First-principles data

compound	space group	system	method	remark	result	expt.
ordered Si0.5Ge0.5	P3m1	-	GFN1-xTB (tight binding)	-	volume per atom 23 Å^3/atom	-
ordered Sn0.2Si0.8	Imm2	-	revTPSS	-	computed band gap E_g 0.2 eV	-
Hg2SeTe	Pmc21	on the lattice of Cd2SeTe	DFT-PBEsol	-	mean distance to the closest neighbouring atom 2.684 Å; mean distance d_avg of the 4 nearest atoms from the Hg site 2.724 Å	-
Mo3NbTaW	Pm	-	DFT-PBEsol	doubtful: it relaxed to a cell whose proportions differ from the given one's by over 8%	B_0 260 GPa	-
Br5K2P	I4mm	-	DFT-r2SCAN	-	computed minimum direct energy gap 2.817 eV	-
AgGa2In	Pmm2	cell parameters taken from AgInSn2	DFT-PBEsol	doubtful	DOS near E_F (about ±0.2 eV) 0.510 states/eV per atom; mean carrier speed at the Fermi energy 7.799 10⁵ m/s	-
AsNaOSr2	P4/mmm	-	SevenNet-l3i5+D3(BJ) (machine-learned potential)	-	single-crystal elastic constant C44 29.60 GPa; Poisson's ratio from the Hill-averaged bulk and shear moduli 0.229; polycrystalline longitudinal elastic wave velocity v_l 4.649 km s⁻¹; S-wave velocity of the polycrystalline material 2.756 km s⁻¹; Debye temperature from elastic constants 322.3 K	-
NaHTe	P21/m	-	AM05	-	Debye temperature from elastic constants 150.6 K	-
Al4PAsSb2	Cm	-	DFT (LDA)	-	m_e* 0.14 m₀	-
YGaAl3N5	Imm2	+1% biaxial strain in the (100) plane	DFT-PBEsol	-	lowest optical phonon frequency at Γ (imaginary shown as negative) 84.46 1/cm; average electronic part of the relative permittivity 5.728; orientationally averaged refractive index in the long-wavelength limit 2.393	-
PtSSi	Pca2_1	under 10 GPa	DFT-PBEsol	-	computed minimum direct energy gap 1.932 eV	-
CdMgTe3Zn	Imm2	-	rev-vdW-DF2	-	computed minimum direct energy gap 1.141 eV	-
MgGa2Se4 (magnesium gallium selenide)	Fd-3m	cell parameters taken from MgSc2Se4	r2SCAN0	-	computed minimum direct energy gap 2.231 eV	unstrained MgGa2Se4 (defect chalcopyrite-like, tetragonal, I-4): band gap 2.96 eV (powder, 300 K, UV-Vis-NIR diffuse reflectance)
Fe5S4	I4/m	-	DFT-r2SCAN	-	volume per atom 15 Å^3/atom	-
CaF4Pb	I4_1/amd	-	PET-MAD-S 1.6 (machine-learned potential)	-	volume per atom 15 Å^3/atom	-
Hg4Mg3S5Se2	R3m	-	r2SCAN+rVV10	-	hole effective mass (harmonic mean over directions) 0.257 m₀	-